Simulation summary

DFT (PBE) run on BaPd2PAs in Cm finished: density of electronic states g(E) within roughly 0.4 eV on either side of the Fermi level = 0.392 states/eV per atom
DFT (PBE) run on MnB₂ in No. 191 finished: density of electronic states g(E) within roughly 0.4 eV on either side of the Fermi level = 0.256 states/eV per atom, maximum spin magnetic moment on a single atom = 2.245 Bohr magnetons [observed: ordered moment 2.6 μB (for Mn, by neutron diffraction)]